GaSiSe (R-3m), temperature: 300 by Boltzmann equation in r2SCAN+D4 -> r2SCAN BTE lattice thermal conductivity at 300 K, averaged over x, y and z 24.84 W/(m K), minimum over directions of the lattice thermal conductivity κl at 300 K from r2SCAN Boltzmann transport 2.19 W/(m K), lattice thermal conductivity anisotropy κ_max/κ_min at 300 K (dispersion-corrected r2SCAN) 16.5, mean relative phonon linewidth at 300 K (dispersion-corrected r2SCAN) 0.6 %, off-diagonal share of the lattice thermal conductivity at 300 K from r2SCAN Boltzmann transport 0.18 %
KBa3VAs4 (P-43n), temperature: 300 by Boltzmann equation in r2SCAN -> r2SCAN BTE lattice thermal conductivity at 300 K, averaged over x, y and z 0.76 W/(m K), minimum over directions of the lattice thermal conductivity κl at 300 K from r2SCAN Boltzmann transport 0.76 W/(m K), lattice thermal conductivity anisotropy ratio κ_max/κ_min at 300 K (BTE, r2SCAN) 1.00, r2SCAN average phonon linewidth-to-frequency ratio at 300 K 2.3 %, relative coherence contribution to the lattice thermal conductivity at 300 K (r2SCAN) 28 %
CdZnTe2 (R3m), temperature: 300 by Boltzmann equation in r2SCAN -> r2SCAN BTE lattice thermal conductivity at 300 K, averaged over x, y and z 5.25 W/(m K), minimum over directions of the lattice thermal conductivity κl at 300 K from r2SCAN Boltzmann transport 5.05 W/(m K), lattice thermal conductivity anisotropy ratio κ_max/κ_min at 300 K (BTE, r2SCAN) 1.06, mean phonon Γ/ω at 300 K (r2SCAN BTE) 1.60 %, off-diagonal share of the lattice thermal conductivity at 300 K from r2SCAN Boltzmann transport 1.08 %; vs measured: Cd0.5Zn0.5Te (alloy, F-43m): thermal conductivity 2.473 W/(m K) (295 K, photopyroelectric diffusivity and effusivity)
Mg6Zn2NiO9 (P-3m1), temperature: 300, grain: 20 by Boltzmann equation in r2SCAN (remark: without scattering by spins) -> r2SCAN BTE lattice thermal conductivity at 300 K, averaged over x, y and z 11.13 W/(m K), minimum over directions of the lattice thermal conductivity κl at 300 K from r2SCAN Boltzmann transport 6.82 W/(m K), lattice thermal conductivity anisotropy ratio κ_max/κ_min at 300 K (BTE, r2SCAN) 1.95, direction-averaged κL (r2SCAN, 300 K, 20 nm grains) 6.5 W/(m K)
GaS (P2/m), temperature: 300 by Boltzmann equation in r2SCAN -> r2SCAN BTE lattice thermal conductivity at 300 K, averaged over x, y and z 10.18 W/(m K), κ_lat along the lowest-conductivity axis (T = 300 K, r²SCAN) 4.99 W/(m K), lattice thermal conductivity anisotropy κ_max/κ_min at 300 K (r2SCAN) 3.4, r2SCAN average phonon linewidth-to-frequency ratio at 300 K 0.9 %, off-diagonal share of the lattice thermal conductivity at 300 K from r2SCAN Boltzmann transport 1.34 %; vs measured: GaS (P63/mmc): thermal conductivity 10 W/(m K) (single crystal, in the basal plane, 295 K, steady-state heat flow)
HfSiO4 (I41/amd), temperature: 300 by Boltzmann equation in r2SCAN -> r2SCAN BTE lattice thermal conductivity at 300 K, averaged over x, y and z 20.29 W/(m K), minimum over directions of the lattice thermal conductivity κl at 300 K from r2SCAN Boltzmann transport 19.35 W/(m K), lattice thermal conductivity anisotropy ratio κ_max/κ_min at 300 K (BTE, r2SCAN) 1.15, mean phonon Γ/ω at 300 K (r2SCAN BTE) 1.00 %, off-diagonal share of the lattice thermal conductivity at 300 K from r2SCAN Boltzmann transport 2.00 %; vs measured: thermal conductivity 13.3 W/(m K) (polycrystal, 97.6% dense, 303 K, laser flash and hot disk)
Sr4Sb2Te (I-42d), temperature: 300 by Boltzmann equation in r2SCAN+rVV10 -> r2SCAN BTE lattice thermal conductivity at 300 K, averaged over x, y and z 1.58 W/(m K), minimum over directions of the lattice thermal conductivity κl at 300 K from r2SCAN Boltzmann transport 1.54 W/(m K), lattice thermal conductivity anisotropy ratio κ_max/κ_min at 300 K (BTE, r2SCAN) 1.08, mean phonon Γ/ω at 300 K (r2SCAN BTE) 1.41 %, off-diagonal share of the lattice thermal conductivity at 300 K from r2SCAN Boltzmann transport 13.99 %
Li3BaYMg2Sb4 (P3m1), temperature: 300 by Boltzmann equation in r2SCAN -> r2SCAN BTE lattice thermal conductivity at 300 K, averaged over x, y and z 2.76 W/(m K), minimum over directions of the lattice thermal conductivity κl at 300 K from r2SCAN Boltzmann transport 2.02 W/(m K), lattice thermal conductivity anisotropy ratio κ_max/κ_min at 300 K (BTE, r2SCAN) 1.56, mean phonon Γ/ω at 300 K (r2SCAN BTE) 2.30 %, off-diagonal share of the lattice thermal conductivity at 300 K from r2SCAN Boltzmann transport 4.10 %
Tl2AlTi(AsO4)3 (P213), temperature: 300 by Boltzmann equation in r2SCAN -> r2SCAN BTE lattice thermal conductivity at 300 K, averaged over x, y and z 1.18 W/(m K), minimum over directions of the lattice thermal conductivity κl at 300 K from r2SCAN Boltzmann transport 1.18 W/(m K), lattice thermal conductivity anisotropy ratio κ_max/κ_min at 300 K (BTE, r2SCAN) 1.00, r2SCAN average phonon linewidth-to-frequency ratio at 300 K 6.1 %, relative coherence contribution to the lattice thermal conductivity at 300 K (r2SCAN) 78 %
La3Au3Bi4 (I-43d), temperature: 300 by Boltzmann equation in r2SCAN -> r2SCAN BTE lattice thermal conductivity at 300 K, averaged over x, y and z 1.32 W/(m K), minimum over directions of the lattice thermal conductivity κl at 300 K from r2SCAN Boltzmann transport 1.32 W/(m K), lattice thermal conductivity anisotropy ratio κ_max/κ_min at 300 K (BTE, r2SCAN) 1.00, mean phonon Γ/ω at 300 K (r2SCAN BTE) 1.65 %, off-diagonal share of the lattice thermal conductivity at 300 K from r2SCAN Boltzmann transport 9.31 %
LaBiHf2O7 (P43), temperature: 300 by Boltzmann equation in r2SCAN -> r2SCAN BTE lattice thermal conductivity at 300 K, averaged over x, y and z 1.02 W/(m K), minimum over directions of the lattice thermal conductivity κl at 300 K from r2SCAN Boltzmann transport 0.98 W/(m K), lattice thermal conductivity anisotropy ratio κ_max/κ_min at 300 K (BTE, r2SCAN) 1.13, r2SCAN average phonon linewidth-to-frequency ratio at 300 K 6.8 %, relative coherence contribution to the lattice thermal conductivity at 300 K (r2SCAN) 64 %
YAl(BO3)2 (R-3), temperature: 300, grain: 20 by Boltzmann equation in r2SCAN -> r2SCAN BTE lattice thermal conductivity at 300 K, averaged over x, y and z 11.65 W/(m K), minimum over directions of the lattice thermal conductivity κl at 300 K from r2SCAN Boltzmann transport 9.88 W/(m K), lattice thermal conductivity anisotropy ratio κ_max/κ_min at 300 K (BTE, r2SCAN) 1.27, mean phonon Γ/ω at 300 K (r2SCAN BTE) 1.33 %, off-diagonal share of the lattice thermal conductivity at 300 K from r2SCAN Boltzmann transport 3.21 %, direction-averaged κL (r2SCAN, 300 K, 20 nm grains) 4.8 W/(m K)